Calculated properties

According to HSE06+D3, Hg2Cd2ZnTe5 (space group I-4m2) has a net moment of 0.00 μB/atom.

At the DFT (r2SCAN) level, Hf5PdSb3 (space group P63/mcm) shows a net moment of 0.00 μB/atom.

At the r²SCAN+rVV10 level, NaClO4·2H2O (space group P-1) shows a net moment of 0.00 μB/atom.

According to DFT (LDA), Zr₂HfN (space group Cmc2₁, orthorhombic) has a net moment of 0.00 μB/atom.

At the r²SCANh level, Ti₄Ca₂₃SrO₃₂ (space group Cmmm, orthorhombic) shows a net moment of 0.00 μB/atom.

According to DFT (r2SCAN), HfSi₂O₆ (space group P4₂/mnm, tetragonal) has a net moment of 0.00 μB/atom.

At the DFT (r2SCAN) level, Ir₄LaBa₅O₁₈ (space group P1, triclinic) shows a net moment of 0.04 μB/atom.

At the DFT (r2SCAN) level, Ca3Al2O6 (space group P21) shows a net moment of 0.00 μB/atom.

At the DFT (r2SCAN) level, alpha-nickel(II) sulfide shows a net moment of 0.00 μB/atom.

According to DFT (r2SCAN), Ba2HgO3 (space group R-3m) has a net moment of 0.00 μB/atom.

At the hybrid DFT (HSE06) level, GaInAg₂Te₄ (space group I4̄, tetragonal) shows a net moment of 0.00 μB/atom.

According to DFT (r2SCAN), AlCu₆O₈ (space group Immm, orthorhombic) (remark: the magnetic order is undecided) has a net moment of 0.07 μB/atom.

According to DFT (r2SCAN), Al₁₆Ir₇Hf₆ (space group Fm3̄m, cubic) has a net moment of 0.00 μB/atom.

According to r²SCAN+U+rVV10, rutile TiO2 (space group P42/mnm) has a net moment of 0.00 μB/atom.

At the hybrid DFT (HSE06) level, lithium magnesium nitride (space group Pnma, orthorhombic) shows a net moment of 0.00 μB/atom.

According to DFT (r2SCAN), NbCuGe (space group P4/nmm) has a net moment of 0.00 μB/atom.

According to DFT (r2SCAN), chalcopyrite zinc germanium arsenide has a net moment of 0.00 μB/atom.

At the DFT (r2SCAN) level, Ta3Ru3Pt2 (space group Pmmm) shows a net moment of 0.00 μB/atom.

According to r²SCAN+rVV10, elpasolite YNaCs₂Br₆ (space group Fm3̄m, cubic) has a net moment of 0.00 μB/atom.

At the DFT (r2SCAN) level, LiIrO4 (space group P21/c) shows a net moment of 0.00 μB/atom.

According to DFT (r2SCAN), In₃CuBi₁₂O₂₈ (space group C2, monoclinic) (remark: the magnetic order is undecided) has a net moment of 0.05 μB/atom.

At the DFT (r2SCAN) level, quaternary Heusler GaCoFeMn (remark: the magnetic order is undecided) shows a net moment of 0.00 μB/atom. As measured, it has a saturation moment per atom of 0.8025 μB (5 K, SQUID magnetometry).

At the r²SCAN+rVV10 level, HoCl2F (space group C2/c) (remark: 4f moments left out) shows a net moment of 0.00 μB/atom.

At the DFT (r2SCAN) level, stannite copper cadmium tin selenide (space group I4̄2m, tetragonal) shows a net moment of 0.00 μB/atom.

At the DFT-PBEsol level, Sc2CO (space group R-3m) shows a net moment of 0.00 μB/atom.

At the DFT-PBEsol level, Y₂PbO₂ (space group I4/mmm, tetragonal) shows a net moment of 0.00 μB/atom.

At the DFT (r2SCAN) level, Co₂LaGeN (space group Cmcm, orthorhombic) shows a net moment of 0.00 μB/atom.

At the r²SCAN+rVV10 level, SnInCuS₄ (space group P4₃22, tetragonal) shows a net moment of 0.00 μB/atom.

At the DFT (r2SCAN) level, TaNaO₂ (space group P6₃/mmc, hexagonal) shows a net moment of 0.00 μB/atom.

According to r²SCAN+rVV10, Sc5GeAs2 (space group Pnma) (remark: the magnetic order is undecided) has a net moment of 0.10 μB/atom.

At the DFT (r2SCAN) level, NiHf₂Ge₂ (space group C2/m, monoclinic) shows a net moment of 0.00 μB/atom.

According to r²SCANh, Ga28Al3SbO48 (space group P1) has a net moment of 0.00 μB/atom.